Simulation summary

MACE-MPA-0 (machine-learned potential) run on scandium gallium oxide (Sc3GaO6) (R3) finished: V/N = 11.5 Å^3/atom
PBE+D3 run on alpha-zinc(II) chloride, (110)-oriented surface, 9.7 Å slab (remark: doubtful: it includes the strain energy of another functional's geometry) finished: E_surf = 0.34 J m⁻²
PBEsol run on BaIn2Al2 (Imm2), Si substituting for Al (4-fold site), 25% Si finished: N(E) within ~0.4 eV of EF = 0.323 states/eV per atom
r2SCAN run on molybdic anhydride-II (P2_1/m), sheet, 3-layer-thick film finished: E_vac − E_CBM = 6.59 eV; vs observed: MoO3 (Pnma): electron affinity = 6.4 eV
optB88-vdW run on Cu2WS4 (P-42m), sheet, 4 layers finished: E_vac − E_CBM = 4.58 eV
PBE run on Al2AsSb (R3m), (11-20) surface, 10.5 Å film finished: E_vac − E_CBM = 4.49 eV
PBE run on ordered In0.25Ga0.75P (R3m), neutral V_Ga defect (site 3 of 3), 32-atom cell, μi = μi(pure element) finished: defect formation enthalpy ΔHf = 4.05 eV
PBE run on iridium platinum silicide (IrPtSi2) (P2_1/m) finished: E_f = -0.69 eV atom⁻¹
rigid-ion Morse (force field) run on ordered Sn0.5Ge0.25Si0.25O2 (Cmm2), (100)-oriented surface, 9.6 Å slab finished: E_surf = 1.75 J m⁻²
PBEsol run on A-type yttrium sesquioxide, (11-20)-oriented surface, 7.3 Å slab finished: E_vac − E_CBM = 1.57 eV; vs observed: Y2O3 (Ia-3): electron affinity = 1.84 eV
MS2 run on rock-salt calcium monoselenide, (110)-oriented surface, 12.5 Å slab finished: E_vac − E_CBM = 2.23 eV; vs observed: CaSe (Fm-3m): electron affinity = 2.32 eV (temperature dependence of conductivity and thermionic emission)
r2SCAN run on silver(I) perrhenate (AgReO4) (I4_1/a), (001)-oriented surface, 8.5 Å slab finished: E_vac − E_CBM = 5.17 eV
RPBE run on ordered Hf0.8Ti0.2N (I4/mmm) finished: calculated bandgap = 0.00 eV
MACE-MPA-0 (machine-learned potential) run on In2B2AsP3 (Fmm2) (remark: doubtful: it relaxed to a cell whose proportions differ from the given one's by over 8%) finished: E_f = 0.05 eV atom⁻¹
PBEsol run on Mn-Fe-Co-Ni compound MnFeCoNi (Pmm2), (110)-oriented surface, 4.0 Å slab (remark: doubtful) finished: mean nearest-neighbour distance = 2.316 Å, height difference between the highest and lowest nuclei in the film = 2.903 Å, shortest interatomic distance = 2.247 Å
vdW-DF2 run on calcium copper phosphide (CaCuP) (P6_3/mmc), Pd_Cu defect, 1 out of 8 (remark: doubtful: the average over energy may be far from the value at the Fermi level itself, and can even change the other way) finished: N(E) within ~0.4 eV of EF = 0.127 states/eV per atom
PET-OMAD-S (machine-learned potential) run on GeSb2Se4 (R3m), sheet, 1 layer (remark: doubtful: it includes the strain energy of another functional's geometry) finished: E_f = -0.22 eV atom⁻¹
vdW-DF-C09 run on Pb3SiSn4 (Cm) finished: E_f = 0.24 eV atom⁻¹
GFN1-xTB (tight binding) run on In3P2As (Pm) finished: compression modulus = 62 GPa
LDA run on yttrium aluminum silicide (Y2AlSi2) (C2/m), neutral V_Y defect, +1.5% biaxial (001) strain, 35-atom supercell, elemental reference states (remark: doubtful: it includes the strain energy of another functional's geometry) finished: defect formation enthalpy ΔHf = 4.35 eV
r²SCAN+rVV10 run on zinc-blende SiGe (F-43m), (110) surface, 5.9 Å film, hydrogen-capped finished: ionization potential = 4.85 eV
vdW-DF-C09 run on Al2NP (P3m1), (11-20)-oriented surface, 6.9 Å slab finished: E_vac − E_CBM = 3.58 eV
PBE run on beta-disodium disulfide, (11-20)-oriented surface, 9.0 Å slab finished: ionization potential = 4.08 eV
HSE06@PBE run on mercury(II) telluride (HgTe), (110) film, approximately 7 Å thick, with Se on the outermost Te sites finished: ionization potential = 5.80 eV